tetragonal Ag2HgSiSe4 in I-42m; PBEsol; volume: 25.1 Å³ per atom
ScPtAl in Pnma, neutral Al vacancy; r2SCAN; change of the net moment by a vacancy: 0.00 μB
orthorhombic AgBiPtS2 in Cmc21, (131) surface; r2SCAN; surface energy: 0.47 J/m²
orthorhombic palladium disulfide in Pbca; optB86b-vdW; volume: 19.1 Å³ per atom; vs experiment: volume = 18.99 Å³/atom (diffraction)
monoclinic Dy4Te3S3 in C2, treated as non-magnetic; r2SCAN; formation energy: -2.01 eV per atom
ZnHfN2 in P3m1, (10-11) surface; r2SCAN+rVV10; surface energy: 1.75 J/m²
Rb2CuF5 in Pnma; r2SCAN; formation energy: -2.46 eV per atom
tetragonal Zr3As in P42/n, (001) surface; r2SCAN; work function: 3.77 eV
tetragonal CeIrSi3 in I4mm; r2SCAN; bulk modulus: 129 GPa
NbGeAs in P4/nmm; RPA on RPBE's orbitals, for r2SCAN's lowest face; surface energy by the RPA: 1.34 J/m²
trigonal strontium zinc tantalate (Sr3ZnTa2O9) in P-3m1; HSE06; volume: 12.9 Å³ per atom
trigonal BaZn2As2 in P-3m1, (20-21) surface; r2SCAN; surface energy: 0.47 J/m²